Within HSE06, TaNbC (space group Pmc21) is found to have a speed of sound (longitudinal, polycrystalline) of 6.431 km/s, a transverse sound velocity vt of the polycrystalline aggregate of 3.688 km/s and a θD from elastic constants of 508.8 K. orthorhombic IOF3 (space group P212121) was studied in r2SCANh, where its calculated largest energy gap near the Fermi level equals 4.760 eV and its calculated highest occupied to lowest unoccupied eigenvalue gap equals 4.760 eV. monoclinic NaZr2TiF11 (space group C2/m) was studied in HSEsol, where its calculated largest energy gap near the Fermi level equals 6.658 eV, its calculated highest occupied to lowest unoccupied eigenvalue gap equals 1.353 eV and its maximum spin magnetic moment on a single atom equals 1.658 μB. A sheet of hexagonal NbS2 (space group P-6m2) (2 monolayers) was studied in HSEsol, where its calculated bandgap equals 0.00 eV. Measurements on bulk NbS2 (P63/mmc) find a band gap of 0 eV (a metal, no gap). hexagonal La6InPb2 (space group P-62m) was studied in mBEEF (remark: doubtful: it includes the strain energy of another functional's geometry), where its formation energy per atom equals -0.56 eV/atom. Within MS2, a (010)-oriented orthorhombic ordered Mg0.5Cd0.5S surface (space group Pmmn) (15.9 Å thick film) (remark: doubtful: it includes the strain energy of another functional's geometry) is found to have a surface energy per unit area of 0.42 J/m^2. Within HSE06, a Ti(V)⁰ center (site 1 of 2) in tetragonal TiV5Sb2 (space group P-4m2) (32-atom simulation cell) is found to have a near-Fermi-level density of states (DOS, window half-width ≈ 0.4 eV) of 0.646 states/eV per atom. Within r2SCAN, a V(S)⁰ center (site 1 of 2) in tetragonal CaLa5S8 (space group I-4) (28 atoms per supercell, pure elements as reference) is found to have a defect formation energy of 4.52 eV. a (11-20)-oriented rhombohedral ordered Cd0.5Zn0.5Se0.75Te0.25 surface (space group R3m) (4.2 Å thick film) was studied in HISS+SOC, where its calculated lowest direct band-gap energy E_dir equals 3.170 eV. Within PET-OMat-S (machine-learned potential), a Ti(Zr) center in cubic ZrRu3C (space group Pm-3m) (1 of 8 replaced) is found to have a substitutional energy of 0.57 eV. monoclinic Hf2TeSH2Br2 (space group Pm) was studied in rev-vdW-DF2, where its average volume per atom equals 19.5 Å³/atom. Within rMS-RPBEl, a (10-10)-oriented hexagonal MgRuAs surface (space group P-62m) (11.6 Å thick film) (remark: doubtful: it includes the strain energy of another functional's geometry) is found to have a surface energy per unit area of 1.37 J/m^2. Within r2SCAN+SOC, a (100)-oriented tetragonal YbCu2Si2 surface (space group I4/mmm) (7.8 Å thick film) is found to have a calculated bandgap of 0.00 eV. Experimentally, bulk YbCu2Si2 (I4/mmm) has a band gap of 0 eV (a metal, no gap). Within PBEsol, a (100)-oriented tetragonal ordered Ga0.2Al0.8As0.4Sb0.6 surface (space group I-4m2) (4.2 Å thick film) is found to have a surface energy per unit area of 0.55 J/m^2. Within PBEsol, a (001)-oriented monoclinic Ca4PdIn surface (space group C2/c) (11.2 Å thick film) is found to have a work function φ of 2.90 eV. A Si(C)⁰ center (site 4 of 6) in triclinic ordered Ge2.5Si1.5C3 (space group P1) (28 atoms per supercell, pure elements as reference) was studied in HSE06 (remark: doubtful: it includes the strain energy of another functional's geometry), where its defect formation energy equals 1.51 eV. Within HSE06, BaSrLa2F10 (space group I4/mmm) is found to have a formation energy per atom of -4.19 eV/atom. a (001)-oriented orthorhombic KCuS surface (space group Pnma) (9.3 Å thick film) was studied in r2SCAN, where its ionization potential (IP) equals 3.63 eV. A Cd(Tl) center in cubic DyTl3 (space group Pm-3m) (1 of 24 replaced) was studied in HSE06 (remark: doubtful: it includes the strain energy of another functional's geometry), where its substitutional energy equals -7.09 eV. Within AM05, orthorhombic ordered CdS0.4Te0.6 (space group Imm2) is found to have a calculated largest energy gap near the Fermi level of 0.409 eV and a calculated highest occupied to lowest unoccupied eigenvalue gap of 0.409 eV. A V(Sn)⁰ center in hexagonal Sc5Sn3 (space group P63/mcm) (supercell of 32 atoms, under tin-rich conditions) was studied in r2SCAN, where its defect formation energy equals 3.58 eV. Within PET-OMat-S (machine-learned potential), triclinic ordered Ba2SiTe2.5S1.5 (space group P1) is found to have a transverse sound velocity vt of the polycrystalline aggregate of 1.571 km/s and a θD from elastic constants of 157.4 K. Within PET-OMat-S (machine-learned potential), TiTa2Se4 (space group C2/m) is found to have an average volume per atom of 19.8 Å³/atom. Within GAM, the (11-20) surface of TiGe2 (space group P6222) (10.6 Å film) (remark: doubtful: it includes the strain energy of another functional's geometry) is found to have a surface energy per unit area of 1.75 J/m^2. Within BEEF-vdW, a (100)-oriented monoclinic Nb5GaSn2 surface (space group C2/c) (10.6 Å thick film) (remark: doubtful: it includes the strain energy of another functional's geometry) is found to have a surface energy per unit area of 1.96 J/m^2. Within r2SCAN, a neutral Pb vacancy in CsPbIrH6 (space group P3m1) (72-atom cell, from the pure elements) is found to have a defect formation energy of 2.19 eV. Within r2SCAN+SOC, a V(W)⁰ center (next to 1 Mo and 7 W) in rhombohedral W4Mo3 (space group R3m) (28-atom simulation cell) is found to have a near-Fermi-level density of states (DOS, window half-width ≈ 0.4 eV) of 0.495 states/eV per atom. a (10-10)-oriented hexagonal Cd3S2Te surface (space group P63mc) (7.4 Å thick film) was studied in r2SCAN-L, where its ionization potential (IP) equals 5.24 eV. Within PBEsol, a V(Rh)⁰ center in cubic ScHfRhZn (space group F-43m) (32 atoms per supercell, pure elements as reference) is found to have a defect formation energy of 2.80 eV. a (110)-oriented tetragonal Ti3MoCu2 surface (space group P4/mmm) (8.9 Å thick film) was studied in HSE06, where its near-Fermi-level density of states (DOS, window half-width ≈ 0.2 eV) equals 0.719 states/eV per atom. a (11-20)-oriented rhombohedral NaHS surface (space group R3m) (15.5 Å thick film) was studied in HSE06, where its calculated lowest direct band-gap energy E_dir equals 4.221 eV. Within r2SCAN, a (010)-oriented triclinic LiInF3 surface (space group P-1) (9.5 Å thick film) (remark: doubtful: it includes the strain energy of another functional's geometry) is found to have a surface energy per unit area of 0.99 J/m^2.